{"compound": "Ga2FeGeO6", "space_group": "C2/c, #15", "method": "r2SCAN+U", "volume [Å³/atom]": 10.7}
{"compound": "Fe8N3", "space_group": "C2, #5", "method": "r²SCAN", "volume [Å³/atom]": 10.4}
{"compound": "K2CdU2Se6", "space_group": "C2/m", "method": "r2SCAN+rVV10", "volume [Å³/atom]": 30.9}
{"compound": "Zn2CoY8", "space_group": "C2/m, #12", "method": "r²SCAN", "volume [Å³/atom]": 26.7}
{"compound": "Hg2RaF8", "space_group": "I422, #97", "method": "r²SCAN", "volume [Å³/atom]": 18.9}
{"compound": "Pu3KCs2O12", "space_group": "R-3m, #166", "method": "r²SCAN", "volume [Å³/atom]": 18.5}
{"compound": "Sr8Co4Fe4O23", "space_group": "Imm2", "method": "r2SCAN+U", "volume [Å³/atom]": 11.7}
{"compound": "AuPdMnMg", "space_group": "F-43m, #216", "method": "r²SCAN", "volume [Å³/atom]": 16.1}
{"compound": "CeSI", "space_group": "Pbca", "method": "r2SCAN+rVV10", "volume [Å³/atom]": 30.9, "lab value": "volume = 30.90 Å³/atom (diffraction)"}
{"compound": "Au2VTi5", "space_group": "P-4m2, #115", "method": "r²SCAN", "volume [Å³/atom]": 16.2}
{"compound": "Mn5Sb4", "space_group": "P-6m2", "method": "r²SCAN", "volume [Å³/atom]": 20.7}
{"compound": "orthorhombic Sn5Ti6", "method": "r²SCAN", "volume [Å³/atom]": 19.6, "lab value": "volume = 20.18 Å³/atom (diffraction)"}